Simulation summary

Crystal, Space group, System, Functional, Remark, Result, measured
AuGaAl, I-4m2, "In substituting for Ga, under +4.5% of biaxial strain in the (001) plane, 1 in 8", DFT (LDA), doubtful: it includes the strain energy of another functional's geometry, ΔE_sub 0.20 eV, -
tetragonal tungsten silicide, -, "neutral interstitial H atom (Hᵢ), biaxially strained by +1% in the (001) plane, cell of 27 atoms", DFT-r2SCAN, -, density of states within about 0.4 eV of the Fermi energy 0.121 states/eV per atom, -
boron monoarsenide (BAs), P6̄m2, "two-dimensional structure, 2-layer-thick film", DFT-r2SCAN, doubtful, E_vac − E_VBM 5.22 eV, -
MgCdZnO₃, P3m1, -, DFT-PBE, -, calculated largest E_g near the Fermi energy 0.968 eV; calculated E_gap (HOMO-LUMO) 0.968 eV, -
TaVN₂, P6̄m2, -, MACE-MPA-0 (machine-learned potential), -, bulk elastic modulus 256 GPa, -
white tin (elemental tin), -, "(100) facet, t_film = 5.9 Å", DFT (LDA), doubtful: it includes the strain energy of another functional's geometry, E_surf 0.46 J/m^2, Sn (I41/amd): mean surface energy = 0.68 J/m² (solid at melting point)
CeSn₃, -, "(111) surface slab, t ≈ 8 Å, outermost Ce atoms replaced with Y", DFT (LDA), -, net magnetization 0.09 μ_B/atom, -
Ge2HfSi3N8, Pm, -, DFT-PBEsol, doubtful, formation enthalpy -0.77 eV/atom, -
tantalum monophosphide (TaP), P6̄m2, "(112̄0) facet, t_film = 9.9 Å", RPBE, -, density of states within about 0.2 eV of the Fermi energy 0.460 states/eV per atom, -
NbMoS₄, P6̄m2, "neutral antisite S on the Nb sublattice (S_Nb), (0001) biaxial strain ε = +3%, 24-atom cell, relative to the pure elements", DFT (LDA), doubtful: it includes the strain energy of another functional's geometry, E_f 4.24 eV, -
TeSe, C2, -, rVV10, -, bulk elastic modulus 27 GPa, -
YSc₂InN₄(100) surface, I4̄m2, t_film = 11.5 Å, DFT-PBEsol, -, E_vac − E_VBM 3.77 eV, -
H₃OCl, -, "S substituting for O (S_O) in a sheet, 1 in every 4 substituted", DFT-HSE06, doubtful, conduction band minimum below the vacuum level 1.76 eV, -
SnPtS₂Se₂, P2/m, "two-dimensional structure, 2-layer-thick film", DFT (LDA), -, conduction band minimum below the vacuum level 5.02 eV, -
GeSi3, Imm2, "(010) surface, 19.2 Å film, hydrogen-capped", HSE06@PBE, -, conduction band minimum below the vacuum level 3.61 eV, -
SnBiSbSe4, -, sheet, PBE+D3(BJ), doubtful, conduction band minimum below the vacuum level 4.99 eV, -
L10 CoPt, -, -, DFT-PBEsol, -, net magnetization 1.10 μ_B/atom, net moment = 1.2 μB/atom
ordered Sc₀.₅In₀.₅N, -, "(010) surface slab, t ≈ 9 Å, outermost Sc atoms replaced with Y", DFT-HSE06, -, calculated minimum direct energy gap 2.921 eV, -
Ti₂HfCN₂(010) surface, Imm2, t_film = 4.3 Å, DFT-PBEsol, -, mean nearest-neighbor separation 2.089 angstrom; extent of the slab's atomic coordinates along the surface normal 2.350 angstrom; minimum nearest-neighbour distance 2.060 angstrom, -
alpha-beryllium monoxide(101̄0) surface, -, t_film = 9.3 Å, DFT-PBE, -, conduction band minimum below the vacuum level 0.35 eV, BeO (P63mc): electron affinity = 1.5 eV
NiAs-type nickel bismuthide(112̄0) surface, -, t_film = 6.2 Å, DFT-PBEsol, -, E_surf 1.01 J/m^2, -
InGaAlSb₃, P3m1, "neutral interstitial F atom (Fᵢ), simulation box of 24 atoms", HSE06+D3(BJ), doubtful, M_tot per cell 0.000 μ_B; max. atomic spin moment m_s 0.000 μ_B, -
ordered Sn₀.₅Ge₀.₅(110) surface, F4̄3m, "slab thickness 10.8 Å, H-passivated", DFT-r2SCAN, -, E_vac − E_VBM 4.55 eV, -
ordered PtGe₀.₅Si₀.₅, -, "(010) surface slab, ~12 Å thick, indexed on the ordered crystal's axes, outermost Ge replaced by Pb", optB88-vdW, -, density of states within about 0.2 eV of the Fermi energy 0.429 states/eV per atom, -